## TiReSi, (10-10)-oriented film, ~8 Å thick, indexed on the ordered crystal's axes
revPBE results
calculated band gap: 0.0 eV

## LiCaN (Pnma)
DFT-PBEsol results
ΔEf: -0.7 eV atom⁻¹
experiment: formation enthalpy -217 kJ/mol, or -0.749 eV/atom (powder, high-temperature oxide melt drop solution calorimetry)

## InAl4Sb5 (Cm), neutral Al vacancy (site 1 of 4), 30-atom cell
PBE+D3(BJ) results
remark: doubtful
net spin magnetization integrated over the cell: 1 μ_B

## rhombohedral CsRbI2 (R-3m, No. 166)
PBE+D4 results
me*: 0.35 m_e

## tetragonal Pb2TeSe (P4/mmm, No. 123)
revPBE results
remark: doubtful: it includes the strain energy of another functional's geometry
mixing enthalpy with respect to Fm-3m PbSe and Fm-3m PbTe: 33.73 meV/atom

## tetragonal Cd2SeS (P-4m2, No. 115)
DFT-PBEsol results
crystallographic density Dx: 5.266 g/cc
average distance from each atom to its closest neighbor: 2.561 angstrom
mean nearest-neighbour (NN) distance of selenium for a coordination number of 4: 2.624 angstrom
mean nearest-neighbour (NN) distance of sulfur for a coordination number of 4: 2.540 angstrom

## rhombohedral sodium bromide (NaBr) (R-3m, No. 166), neutral Na-site vacancy, +1.5% biaxial strain in the (111) plane, 32-atom supercell
DFT-PBE results
calculated largest energy gap near the Fermi level: 4.080 eV
calculated HOMO-LUMO gap: 0.000 eV
experiment: undoped NaBr (Fm-3m): band gap 7.4 eV

## orthorhombic Al2SnO5 (Cmcm, No. 63)
DFT-PBEsol results
bulk modulus B0: 176 GPa

## orthorhombic Ru2PSb (Pmn2_1, No. 31)
DFT-PBEsol results
remark: doubtful: it includes the strain energy of another functional's geometry
ΔEf: -0.2 eV atom⁻¹

## orthorhombic LiAgPdH2 (Cmcm, No. 63)
DFT (r2SCAN) results
crystallographic density Dx: 6.890 g/cc
average distance from each atom to its closest neighbor: 1.823 angstrom
lattice parameter along the a axis: 4.498 angstrom
cell parameter along the b axis: 10.65 angstrom
c lattice constant: 4.492 angstrom
mean nearest-neighbour (NN) separation for silver: 1.953 angstrom

## cubic Ti4C3N (Pm-3m, No. 221), neutral native C interstitial, 32-atom simulation cell
DFT-PBEsol results
largest displacement of a host atom: 0.421 angstrom

## HfTi2N2O (I4mm), (110) surface, 6.5 Å film
revPBE results
remark: doubtful: it includes the strain energy of another functional's geometry
specific surface energy: 1.0 J m-2